C2H8N4O4S2 (P-1): theory against experiment

Volume: measured: 10.07 Å³/atom (295 K, diffraction) | calculated: r2SCAN+rVV10 9.45 Å³/atom